First-principles data

Ca₆Se₃TeS₂ (C2/m, No. 12) / r²SCAN (remark: without LO-TO splitting) / highest zone-center phonon: 252 cm-1
intermetallic CaLiZrIn (F4̄3m, No. 216) / PBEsol (remark: without LO-TO splitting) / highest zone-center phonon: 301 cm-1
LuBr₂Cl (P1, No. 1), on the lattice of InBr2Cl / r2SCAN+rVV10 (remark: without LO-TO splitting) / highest zone-center phonon: 256 cm-1
Cs2AuAs (Cmcm), at 6 GPa / r²SCAN (remark: without LO-TO splitting) / highest zone-center phonon: 233 cm-1
magnesium cadmium mercury sulfide (MgCd₂HgS₄) (Pm, No. 6), -1.2% uniaxial strain along [001] / PBEsol (remark: without LO-TO splitting) / highest zone-center phonon: 338 cm-1
NaAuSe2 (C2/m) / vdW-DF (remark: doubtful: it relaxed to a cell whose proportions differ from the given one's by over 8%; without LO-TO splitting) / highest zone-center phonon: 200 cm-1 [measured: NaAuSe2 (P21/c): highest zone-centre phonon = 236 cm⁻¹ (powder, far-IR absorption)]
Al₄N₃P (P4̄3m, No. 215) / vdW-DF-cx (remark: without LO-TO splitting) / highest zone-center phonon: 584 cm-1
intermetallic Sc₂CuIn (P4/mmm, No. 123), at 1 GPa / PBEsol (remark: doubtful: differences from other cells or methods may come from unequal k-meshes, smearings or other settings; without LO-TO splitting) / highest zone-center phonon: 236 cm-1
intermetallic TaW₃Mo₄ (Pmmm, No. 47) / HSE06 (remark: without LO-TO splitting) / highest zone-center phonon: 274 cm-1
GaAl₂P₂As (I4̄m2, No. 119), +4.5% uniaxial strain along [110] / PBEsol (remark: without LO-TO splitting) / highest zone-center phonon: 424 cm-1
Ti2Ni (I4/mmm) / EAM (force field) (remark: without LO-TO splitting) / highest zone-center phonon: 272 cm-1
barium lithium gold arsenide (Ba₂LiAuAs₂) (P6̄m2, No. 187), -2% biaxial strain in the (10-10) plane / PET-OMat-S (machine-learned potential) (remark: without LO-TO splitting) / highest zone-center phonon: 352 cm-1
rhombohedral InSe / rev-vdW-DF2 (remark: without LO-TO splitting) / highest zone-center phonon: 217 cm-1 [measured: highest zone-centre phonon = 227 cm⁻¹ (gamma (layered), Raman)]
BeCN2 (I-4m2), -2% uniaxial strain along [001] / r²SCAN (remark: without LO-TO splitting) / highest zone-center phonon: 2205 cm-1
L12 PdCu₃ (Pm3̄m, No. 221), at 4.5 GPa / PBEsol (remark: without LO-TO splitting) / highest zone-center phonon: 263 cm-1
intermetallic MgPd₅ (Cmmm, No. 65) / HSE06 (remark: without LO-TO splitting) / highest zone-center phonon: 253 cm-1